First-principles data

In experiments on Fe0.5Ni0.5Sb3 (alloy, skutterudite, Im-3), the thermal conductivity is 3 W/(m K) (lattice part, approximate). At the Boltzmann equation in PET-MAD, on a structure that the potential relaxed and DFT didn't level, FeNiSb6 (Pn-3) (temperature: 300, grain: 50) shows a directionally averaged lattice contribution to the thermal conductivity at 300 K (MLFF + BTE) of 6.80 W/m-K, a largest eigenvalue of the κl tensor at 300 K (MLIP + BTE) of 6.80 W/m-K, a MLIP-BTE phonon thermal conductivity at 300 K, minimised over all directions of 6.80 W/m-K, a ratio of maximum to minimum directional lattice thermal conductivity at 300 K from the Boltzmann transport equation with a machine learning interatomic potential of 1.00, an average lattice thermal conductivity without isotope scattering at 300 K from the Boltzmann transport equation with a machine-learned interatomic potential of 6.85 W/m-K and an average phonon broadening relative to mode frequency at 300 K from the BTE with a machine-learning force field of 0.52 %. According to Boltzmann equation in PET-MAD, on a structure that the potential relaxed and DFT didn't, AlAgK2As2 (Ibam) (temperature: 300) has a directionally averaged lattice contribution to the thermal conductivity at 300 K (MLFF + BTE) of 1.03 W/m-K, a largest eigenvalue of the κl tensor at 300 K (MLIP + BTE) of 1.56 W/m-K, a MLIP-BTE phonon thermal conductivity at 300 K, minimised over all directions of 0.69 W/m-K, a ratio of maximum to minimum directional lattice thermal conductivity at 300 K from the Boltzmann transport equation with a machine learning interatomic potential of 2.26, an average lattice thermal conductivity without isotope scattering at 300 K from the Boltzmann transport equation with a machine-learned interatomic potential of 1.03 W/m-K and an average phonon broadening relative to mode frequency at 300 K from the BTE with a machine-learning force field of 4.20 %. At the Boltzmann equation in PET-MAD, on a structure that the potential relaxed and DFT didn't level, Al6Ba4O13 (I-43m) (temperature: 300) shows a directionally averaged lattice contribution to the thermal conductivity at 300 K (MLFF + BTE) of 1.49 W/m-K, a largest eigenvalue of the κl tensor at 300 K (MLIP + BTE) of 1.49 W/m-K, a MLIP-BTE phonon thermal conductivity at 300 K, minimised over all directions of 1.49 W/m-K, a ratio of maximum to minimum directional lattice thermal conductivity at 300 K from the Boltzmann transport equation with a machine learning interatomic potential of 1.00, an average lattice thermal conductivity without isotope scattering at 300 K from the Boltzmann transport equation with a machine-learned interatomic potential of 1.50 W/m-K and an average phonon broadening relative to mode frequency at 300 K from the BTE with a machine-learning force field of 5.01 %. According to Boltzmann equation in PET-MAD, on a structure that the potential relaxed and DFT didn't, InZnCsTe3 (C2/c) (temperature: 300) has a directionally averaged lattice contribution to the thermal conductivity at 300 K (MLFF + BTE) of 0.44 W/m-K, a largest eigenvalue of the κl tensor at 300 K (MLIP + BTE) of 0.53 W/m-K, a MLIP-BTE phonon thermal conductivity at 300 K, minimised over all directions of 0.25 W/m-K, a ratio of maximum to minimum directional lattice thermal conductivity at 300 K from the Boltzmann transport equation with a machine learning interatomic potential of 2.08, an average lattice thermal conductivity without isotope scattering at 300 K from the Boltzmann transport equation with a machine-learned interatomic potential of 0.44 W/m-K and an average phonon broadening relative to mode frequency at 300 K from the BTE with a machine-learning force field of 3.95 %. At the Boltzmann equation in PET-MAD, on a structure that the potential relaxed and DFT didn't level, BiCaSbTeO8 (C2) (temperature: 300) shows a directionally averaged lattice contribution to the thermal conductivity at 300 K (MLFF + BTE) of 3.60 W/m-K, an average lattice thermal conductivity without isotope scattering at 300 K from the Boltzmann transport equation with a machine-learned interatomic potential of 3.61 W/m-K, an average phonon broadening relative to mode frequency at 300 K from the BTE with a machine-learning force field of 1.81 %, an off-diagonal fraction κOD/κL at 300 K (phonon Boltzmann transport, MLFF) of 11.31 %, a 4-phonon scattering normalised by total scattering for heat-transporting modes at 300 K (phonon Boltzmann equation, MLFF) of 7.4 % and a MFP below which phonons contribute 50% of κ_lat at 300 K (ML potential, BTE) of 17.4 nm. According to Boltzmann equation in PET-MAD, on a structure that the potential relaxed and DFT didn't, CuRb3O3 (P21/c) (temperature: 300) has a directionally averaged lattice contribution to the thermal conductivity at 300 K (MLFF + BTE) of 0.66 W/m-K, a largest eigenvalue of the κl tensor at 300 K (MLIP + BTE) of 0.78 W/m-K, a MLIP-BTE phonon thermal conductivity at 300 K, minimised over all directions of 0.47 W/m-K, a ratio of maximum to minimum directional lattice thermal conductivity at 300 K from the Boltzmann transport equation with a machine learning interatomic potential of 1.67, an average lattice thermal conductivity without isotope scattering at 300 K from the Boltzmann transport equation with a machine-learned interatomic potential of 0.66 W/m-K and an average phonon broadening relative to mode frequency at 300 K from the BTE with a machine-learning force field of 6.10 %. According to Boltzmann equation in PET-MAD, on a structure that the potential relaxed and DFT didn't, Mg3Cs4F10 (Cmce) (temperature: 300) has a directionally averaged lattice contribution to the thermal conductivity at 300 K (MLFF + BTE) of 0.95 W/m-K, a largest eigenvalue of the κl tensor at 300 K (MLIP + BTE) of 1.21 W/m-K, a MLIP-BTE phonon thermal conductivity at 300 K, minimised over all directions of 0.63 W/m-K, a ratio of maximum to minimum directional lattice thermal conductivity at 300 K from the Boltzmann transport equation with a machine learning interatomic potential of 1.91, an average lattice thermal conductivity without isotope scattering at 300 K from the Boltzmann transport equation with a machine-learned interatomic potential of 0.95 W/m-K and an average phonon broadening relative to mode frequency at 300 K from the BTE with a machine-learning force field of 4.68 %. In the lab, Bi2Mg2Ca (P-3m1) shows a thermal conductivity of 2.91 W/(m K) (polycrystal, 295 K, less the electrons' part, measured total less Wiedemann-Franz electronic part). At the Boltzmann equation in PET-MAD, on a structure that the potential relaxed and DFT didn't level, Bi2Mg2Ca (P-3m1) (temperature: 300, grain: 50) shows a directionally averaged lattice contribution to the thermal conductivity at 300 K (MLFF + BTE) of 3.98 W/m-K, a largest eigenvalue of the κl tensor at 300 K (MLIP + BTE) of 4.02 W/m-K, a MLIP-BTE phonon thermal conductivity at 300 K, minimised over all directions of 3.96 W/m-K, a ratio of maximum to minimum directional lattice thermal conductivity at 300 K from the Boltzmann transport equation with a machine learning interatomic potential of 1.02, an average lattice thermal conductivity without isotope scattering at 300 K from the Boltzmann transport equation with a machine-learned interatomic potential of 4.01 W/m-K and an average phonon broadening relative to mode frequency at 300 K from the BTE with a machine-learning force field of 1.70 %. According to Boltzmann equation in PET-MAD, on a structure that the potential relaxed and DFT didn't, ZnInAl3As4Se (R3m) (temperature: 300) has a directionally averaged lattice contribution to the thermal conductivity at 300 K (MLFF + BTE) of 15.78 W/m-K, a largest eigenvalue of the κl tensor at 300 K (MLIP + BTE) of 19.53 W/m-K, a MLIP-BTE phonon thermal conductivity at 300 K, minimised over all directions of 8.28 W/m-K, a ratio of maximum to minimum directional lattice thermal conductivity at 300 K from the Boltzmann transport equation with a machine learning interatomic potential of 2.36, an average lattice thermal conductivity without isotope scattering at 300 K from the Boltzmann transport equation with a machine-learned interatomic potential of 15.93 W/m-K and an average phonon broadening relative to mode frequency at 300 K from the BTE with a machine-learning force field of 0.73 %. In experiments on TaAlO4 (C2/m), the thermal conductivity is 3.9 W/(m K) (polycrystal, 94.5% dense, 298 K, laser flash with DSC heat capacity). According to Boltzmann equation in PET-MAD, on a structure that the potential relaxed and DFT didn't, TaAlO4 (C2/m) (temperature: 300) has a directionally averaged lattice contribution to the thermal conductivity at 300 K (MLFF + BTE) of 16.01 W/m-K, a largest eigenvalue of the κl tensor at 300 K (MLIP + BTE) of 21.44 W/m-K, a MLIP-BTE phonon thermal conductivity at 300 K, minimised over all directions of 12.95 W/m-K, a ratio of maximum to minimum directional lattice thermal conductivity at 300 K from the Boltzmann transport equation with a machine learning interatomic potential of 1.66, an average lattice thermal conductivity without isotope scattering at 300 K from the Boltzmann transport equation with a machine-learned interatomic potential of 16.01 W/m-K and an average phonon broadening relative to mode frequency at 300 K from the BTE with a machine-learning force field of 1.47 %. At the Boltzmann equation in PET-MAD, on a structure that the potential relaxed and DFT didn't level, CdBe2Po3 (Fdd2) (temperature: 300) shows a directionally averaged lattice contribution to the thermal conductivity at 300 K (MLFF + BTE) of 4.48 W/m-K, a largest eigenvalue of the κl tensor at 300 K (MLIP + BTE) of 4.90 W/m-K, a MLIP-BTE phonon thermal conductivity at 300 K, minimised over all directions of 3.99 W/m-K, a ratio of maximum to minimum directional lattice thermal conductivity at 300 K from the Boltzmann transport equation with a machine learning interatomic potential of 1.23, an average lattice thermal conductivity without isotope scattering at 300 K from the Boltzmann transport equation with a machine-learned interatomic potential of 4.49 W/m-K and an average phonon broadening relative to mode frequency at 300 K from the BTE with a machine-learning force field of 1.19 %. According to Boltzmann equation in PET-MAD, on a structure that the potential relaxed and DFT didn't, BiTlTeS (R3m) (temperature: 300) has a directionally averaged lattice contribution to the thermal conductivity at 300 K (MLFF + BTE) of 0.82 W/m-K, a largest eigenvalue of the κl tensor at 300 K (MLIP + BTE) of 0.94 W/m-K, a MLIP-BTE phonon thermal conductivity at 300 K, minimised over all directions of 0.57 W/m-K, a ratio of maximum to minimum directional lattice thermal conductivity at 300 K from the Boltzmann transport equation with a machine learning interatomic potential of 1.65, an average lattice thermal conductivity without isotope scattering at 300 K from the Boltzmann transport equation with a machine-learned interatomic potential of 0.82 W/m-K and an average phonon broadening relative to mode frequency at 300 K from the BTE with a machine-learning force field of 7.06 %.